According to PBEsol, trigonal Ga2 In1 N6 Sc3 (P3m1) (-1.2% biaxial strain in the (0001) plane) (remark: without LO-TO splitting) has a highest Γ-point phonon frequency of 671 cm⁻¹. At the PBE level, Al2NP (P3m1) (+2% biaxial strain in the (11-20) plane) (remark: without LO-TO splitting) shows a highest Γ-point phonon frequency of 607 cm⁻¹. At the EAM (force field) level, B2 CoAl (Pm-3m) (remark: without LO-TO splitting) shows a highest Γ-point phonon frequency of 373 cm⁻¹. At the PBE level, wurtzite CdO (remark: without LO-TO splitting) shows a highest Γ-point phonon frequency of 422 cm⁻¹. Measurements on CdO (rocksalt, Fm-3m) find a highest zone-centre phonon of 262 cm⁻¹ (infrared measurements). According to SevenNet-l3i5 (machine-learned potential), tetragonal Bi2 Cl1 I2 N1 (P-4m2) (remark: without LO-TO splitting) has a highest Γ-point phonon frequency of 282 cm⁻¹. At the MACE-MPA-0 (machine-learned potential) level, rhombohedral As1 Cl1 Hg2 (R3m) (remark: without LO-TO splitting) shows a highest Γ-point phonon frequency of 186 cm⁻¹. According to rigid-ion Morse (force field), SnGe2O6 (C2/c) (+1% biaxial strain in the (001) plane) (remark: without LO-TO splitting) has a highest Γ-point phonon frequency of 1024 cm⁻¹. At the MACE-MPA-0 (machine-learned potential) level, MgZn4O5 (R-3m) (remark: without LO-TO splitting) shows a highest Γ-point phonon frequency of 531 cm⁻¹. According to MEAM (force field), AlN (Fm-3m) (-1% uniaxial strain along [111]) (remark: without LO-TO splitting) has a highest Γ-point phonon frequency of 468 cm⁻¹. Experimentally, AlN (F-43m) has a highest zone-centre phonon of 646 cm⁻¹ (film, infrared spectroscopic ellipsometry). At the PBE level, rhombohedral As1 Ga5 P4 (R3m) (remark: without LO-TO splitting) shows a highest Γ-point phonon frequency of 368 cm⁻¹. At the PET-OMat-S (machine-learned potential) level, monoclinic Ga2 In3 N6 Sc1 (Cm) (remark: without LO-TO splitting) shows a highest Γ-point phonon frequency of 618 cm⁻¹. According to Vashishta (force field), WZ InP (+2% biaxial strain in the (0001) plane) (remark: without LO-TO splitting) has a highest Γ-point phonon frequency of 349 cm⁻¹. Measurements on unstrained InP (zincblende, F-43m) find a highest zone-centre phonon of 308.2 cm⁻¹ (4.2 K, quoted from earlier work). According to EAM (force field), tetragonal Co6 Pd1 Pt1 (P4/mmm) (remark: without LO-TO splitting) has a highest Γ-point phonon frequency of 278 cm⁻¹. At the PBE+D3(BJ) level, tetragonal Cu1 O2 Sn1 (P4mm) (remark: without LO-TO splitting) shows a highest Γ-point phonon frequency of 530 cm⁻¹. According to PET-OMat-S (machine-learned potential), CsRbBr8 (Pc) (remark: without LO-TO splitting) has a highest Γ-point phonon frequency of 224 cm⁻¹. At the r2SCAN level, ZnTe (F-43m) (remark: without LO-TO splitting) shows a highest Γ-point phonon frequency of 177 cm⁻¹. In experiments on it, the highest zone-centre phonon is 177 cm⁻¹ (zinc blende, single crystal, 300 K, off-resonance Raman).